Bi5Al3Cl12 (R-3c): theory against experiment

Volume: measured: 30.56 Å³/atom (diffraction) | calculated: r2SCAN+rVV10 29.71 Å³/atom